Calculated properties

Formula; Symmetry; lab value; Theory; Result
NiAs-type magnesium monosulfide; -; MgS (Fm-3m): volume = 17.61 Å³/atom (diffraction); HSE06; volume 17.6 Å^3/atom
AgBi3; Imm2; -; r2SCAN+rVV10; net spin moment 0.00 μB/atom